Ga2B2N3As (Pmm2) (under 3 GPa pressure) was studied in LDA, where its calculated direct gap E_g,dir equals 0.626 eV.

Within HSE06, an isolated sheet of Ge2Bi2S5 is found to have a calculated direct gap E_g,dir of 1.232 eV.

Within GGA-PBE, CdZnSSe (P3m1) (biaxially strained by +0.5% in the (0001) plane) is found to have a calculated direct gap E_g,dir of 1.084 eV. As measured, Cd0.5Zn0.5S0.5Se0.5 (wurtzite, P63mc) has a band gap of 2.43 eV (film, 300 K, optical transmission).

wurtzite GaP (biaxially strained by -1.5% in the (0001) plane) was studied in HSE06@PBE, where its calculated direct gap E_g,dir equals 2.315 eV. Experimentally, GaP (P63mc) has a band gap of 2.19 eV (nanostructure, film, 10 K, photoluminescence excitation).

α-LaB3O6 (biaxially strained by +2.4% in the (001) plane) was studied in r²SCAN, where its calculated direct gap E_g,dir equals 5.545 eV.

Within r2SCAN+rVV10, 3C-SiC (F-43m) is found to have a calculated direct gap E_g,dir of 5.023 eV. Measurements on it find a smallest direct gap of 6.0 eV (3C, 298 K).

CdZnTe2 (R3m) (-1.2% biaxial strain in the (0001) plane) was studied in PBE+D3, where its calculated direct gap E_g,dir equals 0.660 eV.

Within vdW-DF2, AlB2N3 (R-3c) is found to have a calculated direct gap E_g,dir of 3.120 eV.

Within HSE06, ScInO3 (R3c) (on the lattice of InGaO3) is found to have a calculated direct gap E_g,dir of 5.037 eV.

An isolated sheet of SnSeS was studied in HSE06@PBE, where its calculated direct gap E_g,dir equals 1.724 eV.

Cd2AsPTe6 (Cm) (ε = +1.5% along [010], all other strain components zero) was studied in HSEsol, where its calculated direct gap E_g,dir equals 0.859 eV.

Within GGA-PBE, Ba2TiSnO6 (Fm-3m) is found to have a calculated direct gap E_g,dir of 2.719 eV.